Computed values

## ordered SrS0.25Te0.625Se0.125 (Immm, #71)
MACE-MPA-0+D3(BJ) (machine-learned potential) results
V/N: 33.2 Å³ per atom

## ordered Ga0.25Al0.75As0.75Sb0.25 (P3m1, #156)
MACE-MPA-0 (machine-learned potential) results
V/N: 24.9 Å³ per atom

## MoPt4 (I4/m, #87)
PET-MAD-S 1.6 (machine-learned potential) results
V/N: 15.2 Å³ per atom

## ZrGeO4 (I4_1/amd, #141)
SCAN results
V/N: 11.9 Å³ per atom
experiment: ZrGeO4 (I41/a): volume = 10.41 Å³/atom (diffraction)

## CaCuAs (I41md)
r²SCAN results
V/N: 20.1 Å³ per atom

## MgHg2S3 (Imm2)
PET-MAD-S 1.6 (machine-learned potential) results
V/N: 24.9 Å³ per atom

## Ir3Rh3Al2 (Pmmm, #47)
r²SCAN results
V/N: 13.9 Å³ per atom

## Pt4Ag2SeS5 (Cm)
GGA-PBEsol results
V/N: 18.3 Å³ per atom

## Ti2Pt2S5O3 (Cm)
SevenNet-0 (machine-learned potential) results
V/N: 15.6 Å³ per atom

## Cr9Co2Ir (Immm, #71)
GGA-PBEsol results
V/N: 11.3 Å³ per atom

## CaZn3RuO6 (R-3c, #167)
GGA-PBEsol results
V/N: 12.1 Å³ per atom

## ordered In0.5Al0.5N (Pna2_1, #33)
r²SCAN results
V/N: 12.7 Å³ per atom